Computed values

[r2SCAN] MgZnSSe (P3m1): CBM effective mass = 0.21 m0
[optB86b-vdW] ordered PbS0.25Se0.25Te0.5 (Pmm2), -0.8% (001) biaxial strain (remark: doubtful: the result may have an error that comes from the set-up or the analysis): CBM effective mass = 0.15 m0
[SevenNet-l3i5 (machine-learned potential)] Ga3Sb2As (I-4m2): average volume per atom = 27.4 Å^3/atom
[PBE] L10 MnIr (P4/mmm): theoretical density = 15.48 g cm⁻³, average nearest-neighbor distance = 2.632 Å, unit cell dimension a = 2.710 Å, lattice parameter c = 3.608 Å, avg. NN distance at the Ir site (12 neighbors) = 2.658 Å [expt.: a = 2.726, c = 3.643 Å (diffraction)]